Calculated properties

## MoSiC2 (P63mc)
DFT-PBE results
remark: doubtful: it includes the strain energy of another functional's geometry
formation energy from the elements: 0.25 eV atom⁻¹

## TiO2-II (Pbcn)
MACE-MPA-0 (machine-learned potential) results
formation energy from the elements: -3.17 eV atom⁻¹
lab value: TiO2 (rutile, P42/mnm): formation enthalpy = -944 kJ/mol (298 K)

## LiNa₂Sb (P6₃mc, no. 186)
PET-OMAD-S (machine-learned potential) results
formation energy from the elements: -0.45 eV atom⁻¹

## Zn3CdO4 (Pm-3m)
DFT-PBEsol results
formation energy from the elements: -1.21 eV atom⁻¹

## beta-NaN₃
SevenNet-0 (machine-learned potential) results
formation energy from the elements: -0.18 eV atom⁻¹
lab value: formation enthalpy = 21.3 kJ/mol, or 0.0552 eV per atom (at 298 K)

## ordered Sc₀.₅Al₀.₅N (P4̄m2, no. 115)
MACE-MPA-0 (machine-learned potential) results
formation energy from the elements: -1.44 eV atom⁻¹

## TiRuNiAl (P4mm)
DFT-PBE results
formation energy from the elements: -0.66 eV atom⁻¹

## AuPd2Sn (P-6m2)
r²SCAN+SOC results
remark: doubtful: it includes the strain energy of another functional's geometry
formation energy from the elements: -0.19 eV atom⁻¹

## PbS (P6₃/mmc, no. 194)
DFT (LDA) results
formation energy from the elements: -0.57 eV atom⁻¹
lab value: PbS (Fm-3m): formation enthalpy = -100.4 kJ/mol (298 K)

## W₂TaTi (P4mm, no. 99)
DFT-PBEsol results
formation energy from the elements: -0.02 eV atom⁻¹

## half-Heusler AlLiGe
PET-OMAD-S (machine-learned potential) results
formation energy from the elements: -0.30 eV atom⁻¹

## Ni₃S₂ (R32, no. 155)
DFT-PBE results
formation energy from the elements: -0.38 eV atom⁻¹
lab value: formation enthalpy = -216 kJ/mol (298.15 K, high-temperature oxide-melt solution calorimetry)

## B2 RhY (Pm3̄m, no. 221)
PET-OMAD-S (machine-learned potential) results
formation energy from the elements: -0.82 eV atom⁻¹
lab value: formation enthalpy = -152 kJ/mol

## WTaSi₄ (Cmmm, no. 65)
DFT (LDA) results
remark: doubtful: it includes the strain energy of another functional's geometry
formation energy from the elements: -0.46 eV atom⁻¹

## Ga₂La (P6/mmm, no. 191)
PBE+rVV10L results
formation energy from the elements: -0.72 eV atom⁻¹
lab value: formation enthalpy = -207.6 kJ/mol (298 K, direct synthesis calorimetry)

## AgCo₂Ta (P4/mmm, no. 123)
MACE-MPA-0 (machine-learned potential) results
formation energy from the elements: 0.14 eV atom⁻¹

## TiTa2N3 (P-6m2)
DFT (LDA) results
formation energy from the elements: -1.66 eV atom⁻¹

## MgCu2-type Mo₂Hf
DFT (r2SCAN) results
formation energy from the elements: -0.17 eV atom⁻¹
lab value: formation enthalpy = -19.2 kJ/mol, or -0.06633 eV/atom (powder, high-temperature direct synthesis calorimetry)

## Rb2HgO2 (I4/mmm)
DFT (r2SCAN) results
formation energy from the elements: -1.16 eV atom⁻¹

## IrAg₂Y₃ (P3̄m1, no. 164)
PET-OMAD-S (machine-learned potential) results
formation energy from the elements: -0.52 eV atom⁻¹

## wurtzite Si₀.₅Ge₀.₅
DFT-PBEsol results
formation energy from the elements: 0.03 eV atom⁻¹

## PtSnO2 (R-3m)
TPSS results
remark: doubtful: it includes the strain energy of another functional's geometry
formation energy from the elements: -0.71 eV atom⁻¹

## NaAg2Sb (Fm-3m)
SevenNet-l3i5 (machine-learned potential) results
formation energy from the elements: -0.14 eV atom⁻¹

## wurtzite CuI (P63mc)
PW91 results
formation energy from the elements: -0.29 eV atom⁻¹
lab value: CuI (marshite, F-43m): formation enthalpy = -67.8 kJ/mol (298 K)